Computed values

At the rev-vdW-DF2 level, Ga substituting for Zn in CdHgZnS3 (space group P1) (1 in 4) shows a lattice parameter a of 4.088 Å, a b-axis lattice constant of 6.495 Å, a cell parameter along the c axis of 10.19 Å, an avg. dopant–NN distance (4 neighbors) of 2.341 Å and a per-atom volume change ΔV/V<sub>0</sub> of -0.372 %.
According to PBEsol, cerium at the lanthanum position (19-fold site) in monoclinic La<sub>2</sub>Ti<sub>2</sub>SiO<sub>9</sub> (space group C2/m) (substitution level 1/4) has a lattice parameter a of 16.88 Å, a b-axis lattice constant of 5.691 Å, a cell parameter along the c axis of 7.613 Å, an avg. dopant–NN distance of 2.204 Å and a per-atom volume change ΔV/V<sub>0</sub> of -0.868 %.
At the r2SCAN level, Fe substituting for Cr (site 2 of 4) in Ta3Cr8Ga (space group P3m1) (1 in 24) shows a lattice parameter a of 4.818 Å, a cell parameter along the c axis of 7.948 Å, an avg. dopant–NN distance (6 neighbors) of 2.423 Å and a per-atom volume change ΔV/V<sub>0</sub> of -0.413 %.
At the r2SCAN level, Ga substituting for Mn (7-fold site) in MnSe (space group Pmm2) (1 in 12) shows a lattice parameter a of 3.757 Å, a b-axis lattice constant of 11.46 Å, a cell parameter along the c axis of 6.444 Å, an avg. dopant–NN distance (7 neighbors) of 2.777 Å and a per-atom volume change ΔV/V<sub>0</sub> of -2.925 %.
When La4Ti3O12 (R-3) is measured, a = 5.551, c = 26.178 Å (12R). According to r2SCAN, rhombohedral La<sub>4</sub>Ti<sub>3</sub>O<sub>12</sub> (space group R-3) has a lattice parameter a of 5.562 Å and a cell parameter along the c axis of 26.21 Å.
At the r2SCAN level, boron at the nitrogen position (next to 6 Hf) in triclinic Hf<sub>4</sub>ZrTiN<sub>6</sub> (space group P-1) (substitution level 1/12) shows a lattice parameter a of 3.204 Å, a b-axis lattice constant of 5.545 Å, a cell parameter along the c axis of 8.435 Å, an avg. dopant–NN distance (6 neighbors) of 2.273 Å and a per-atom volume change ΔV/V<sub>0</sub> of 1.585 %.
At the r2SCAN level, cadmium at the indium position in rhombohedral NaAg<sub>2</sub>InCl<sub>6</sub> (space group R3) (dopant: Cd, 25%) shows a lattice parameter a of 6.760 Å, a cell parameter along the c axis of 18.38 Å, an avg. dopant–NN distance (6 neighbors) of 2.648 Å and a per-atom volume change ΔV/V<sub>0</sub> of -0.180 %.
At the r2SCAN level, Pb substituting for Bi in YAuBi2 (space group P4/mmm) (1 in 16) (remark: doubtful: the cells may differ in a second way, such as a distortion that only some of them made, so their differences needn't come from the stated change) shows a lattice parameter a of 4.915 Å, a cell parameter along the c axis of 4.288 Å, an avg. dopant–NN distance (12 neighbors) of 3.353 Å and a per-atom volume change ΔV/V<sub>0</sub> of 0.646 %.
At the HSE06 level, RbH3O2 (space group Cc) shows a lattice parameter a of 4.197 Å, a b-axis lattice constant of 11.29 Å and a cell parameter along the c axis of 6.022 Å.
At the r2SCAN level, indium at the germanium position in tetragonal YGeS (space group I4/mmm) (substitution level 1/10) shows a lattice parameter a of 3.798 Å, a cell parameter along the c axis of 17.66 Å, an avg. dopant–NN distance (4 neighbors) of 2.786 Å and a per-atom volume change ΔV/V<sub>0</sub> of 1.249 %.
At the r²SCAN+rVV10 level, monoclinic ordered W<sub>0.25</sub>Mo<sub>0.75</sub>S<sub>1.5</sub>Te<sub>0.5</sub> (space group Pm) shows a lattice parameter a of 5.613 Å, a b-axis lattice constant of 3.263 Å and a cell parameter along the c axis of 13.16 Å.
At the r2SCAN level, tetragonal ordered Mg<sub>0.2</sub>Zn<sub>0.8</sub>Rh (space group P4/mmm) shows a lattice parameter a of 3.008 Å, a cell parameter along the c axis of 15.01 Å, a density ρ of 9.785 g/cc, an avg. NN distance r<sub>NN</sub> of 2.593 Å and a shortest nearest-neighbor distance of 2.578 Å.
According to r2SCAN, arsenic at the tellurium position (next to 4 Pb and 2 Sn) in orthorhombic Pb<sub>3</sub>SnTe<sub>4</sub> (space group Cmmm) (substitution level 1/16) has a lattice parameter a of 9.080 Å, a b-axis lattice constant of 12.93 Å, a cell parameter along the c axis of 4.588 Å, an avg. dopant–NN distance (6 neighbors) of 3.025 Å and a per-atom volume change ΔV/V<sub>0</sub> of -1.688 %.
Measurements on FeCN2 (P63/mmc) find a = 3.269, c = 9.401 Å (293 K, diffraction). According to PBEsol, FeCN2 (space group P63/mmc) (remark: not the ground state) has a lattice parameter a of 3.052 Å, a cell parameter along the c axis of 9.664 Å, a density ρ of 4.084 g/cc, an avg. NN distance r<sub>NN</sub> of 1.457 Å and a shortest nearest-neighbor distance of 1.235 Å.
At the r²SCAN+rVV10 level, arsenic at the selenium position (site 2 of 4) in monoclinic Ta<sub>3</sub>RuSe<sub>8</sub> (space group Cm) (substitution level 1/16) shows a lattice parameter a of 6.816 Å, a b-axis lattice constant of 25.27 Å, a cell parameter along the c axis of 3.455 Å, an avg. dopant–NN distance (3 neighbors) of 2.571 Å and a per-atom volume change ΔV/V<sub>0</sub> of -0.627 %.
According to r2SCAN, palladium at the copper position in tetragonal Sc<sub>3</sub>Cu<sub>2</sub>Zn (space group P4/mmm) (dopant: Pd, 25%) has a lattice parameter a of 3.288 Å, a cell parameter along the c axis of 9.825 Å, an avg. dopant–NN distance (8 neighbors) of 2.837 Å and a per-atom volume change ΔV/V<sub>0</sub> of 0.906 %.
According to r2SCAN, molybdenum at the iridium position in B2 IrAl (dopant: Mo, 12.5%) has a lattice parameter a of 3.006 Å, an avg. dopant–NN distance (8 neighbors) of 2.592 Å and a per-atom volume change ΔV/V<sub>0</sub> of 1.311 %.
At the r2SCAN level, bismuth at the yttrium position in rhombohedral YZrHCl (space group R3m) (substitution level 1/7) shows a lattice parameter a of 3.492 Å, a cell parameter along the c axis of 22.55 Å, an avg. dopant–NN distance (3 neighbors) of 3.046 Å and a per-atom volume change ΔV/V<sub>0</sub> of -0.810 %.
At the r2SCAN level, nickel at the ruthenium position (site 3 of 7) in trigonal Ru<sub>7</sub>Ir<sub>5</sub> (space group P3m1) (dopant: Ni, 14.3%) shows a lattice parameter a of 2.712 Å, a cell parameter along the c axis of 25.62 Å, an avg. dopant–NN distance (12 neighbors) of 2.634 Å and a per-atom volume change ΔV/V<sub>0</sub> of -1.423 %.
When Gd2GeO5 (P21/c) is measured, a = 9.326, b = 7.098, c = 6.844 Å (295 K, powder X-ray diffraction, on the paper's own axes). At the PBEsol level, monoclinic Gd<sub>2</sub>GeO<sub>5</sub> (space group P2<sub>1</sub>/c) shows a lattice parameter a of 9.280 Å, a b-axis lattice constant of 7.062 Å, a cell parameter along the c axis of 6.791 Å and a β (conventional cell) of 105.1 °.
At the HSE06 level, orthorhombic ordered In<sub>0.2</sub>Al<sub>0.8</sub>As<sub>0.2</sub>Sb<sub>0.8</sub> (space group Imm2) shows a lattice parameter a of 4.357 Å, a b-axis lattice constant of 21.68 Å, a cell parameter along the c axis of 6.149 Å, a density ρ of 4.488 g/cc, an avg. NN distance r<sub>NN</sub> of 2.606 Å and a mean interatomic distance between antimony and its 4 nearest neighbouring atoms of 2.688 Å.
At the r2SCAN level, silver at the zinc position (site 1 of 4) in trigonal Ti<sub>3</sub>NbZn<sub>8</sub> (space group P3m1) (substitution level 1/24) shows a lattice parameter a of 5.044 Å, a cell parameter along the c axis of 8.100 Å, an avg. dopant–NN distance (6 neighbors) of 2.570 Å and a per-atom volume change ΔV/V<sub>0</sub> of 0.831 %.
According to r2SCAN, antimony at the bismuth position in monoclinic K<sub>2</sub>YBiS<sub>4</sub> (space group P2/m) (substitution level 1/4) has a lattice parameter a of 7.097 Å, a b-axis lattice constant of 4.071 Å, a cell parameter along the c axis of 7.687 Å, an avg. dopant–NN distance (6 neighbors) of 2.785 Å and a per-atom volume change ΔV/V<sub>0</sub> of -0.548 %.
At the r2SCAN level, aluminum at the germanium position in A15 Mo<sub>3</sub>Ge (dopant: Al, 12.5%) shows a lattice parameter a of 4.941 Å, an avg. dopant–NN distance (12 neighbors) of 2.763 Å and a per-atom volume change ΔV/V<sub>0</sub> of 0.036 %.